When orthorhombic RbKLiAlAs$_2$ [Cmce, orthorhombic] is calculated with HSE06+D3, the heat of formation is -0.78 eV per atom.

We ran r2SCAN on zincblende SnGe (remark: with spin-orbit coupling) and found that its energy relative to competing phases is 31 meV per atom.

We ran G0W0@r2SCAN on triclinic Bi$_5$Mo$_2$O$_{11}$Cl$_5$ [P-1, triclinic] and found that its computed G₀W₀ quasiparticle band gap is 3.48 eV.

We ran r2SCAN+rVV10 on tetragonal PbBiCuO$_2$Te [P4/nmm, tetragonal] (orbitals: Bi Cu O Pb Te) and found that its Bi p contribution to the monolayer conduction band minimum is 35 %, its Cu s contribution to the monolayer conduction band minimum is 23 %, its Cu d-orbital contribution to the CBM of an isolated layer is 7 %, its O s contribution to the monolayer conduction band minimum is 9 %, its O p contribution to the monolayer conduction band minimum is 2 % and its Pb s contribution to the monolayer conduction band minimum is 0.00 %.

We ran r2SCANh on tetragonal Ag$_{15}$ScInP$_{15}$N$_{32}$ [I-4, tetragonal] and found that its magnetization M is 0.00 Bohr magnetons per atom.

Experiment gives InGa3N4 (alloy, P63mc) a band gap of 2.55 eV (film, 105 nm, 295 K, optical transmission). When famatinite-type InGa$_3$N$_4$ is calculated with HSE06, the computed E$_g$ (direct) is 2.20 eV.

When Mn3(AsO4)2 [P4332] is calculated with HSE06, the maximum local magnetic moment is 4.19 Bohr magnetons, the magnetization is 0.00 T and the E(lowest non-FM order) − E(FM) is -29 meV per magnetic atom.

When KVTeO5 (P21/c) is measured, the volume is 15.41 Å³/atom (293 K, diffraction). We ran r2SCAN+rVV10 on KVTeO5 [P21/c] and found that its volume is 14.8 A^3/atom.

When a tetragonal CuZn$_2$AlS$_4$(1 1 0) slab [I-42m, tetragonal] is calculated with r2SCAN, the E$_{surf}$ is 0.61 J/m2.

When hexagonal Mo$_7$Al$_6$B$_{28}$ [P6/m, hexagonal] is calculated with r2SCAN, the heat of formation is -0.19 eV per atom.

When orthorhombic Ag$_2$HfI$_6$ [Fdd2, orthorhombic] is calculated with r2SCAN+rVV10, the shear modulus G is 8 GPa and the modulus of elasticity in tension is 22 GPa.

We ran r2SCAN+U+rVV10 on monoclinic BaNi$_7$Co$_2$O$_{18}$ [C2/m, monoclinic] and found that its heat of formation is -0.98 eV per atom.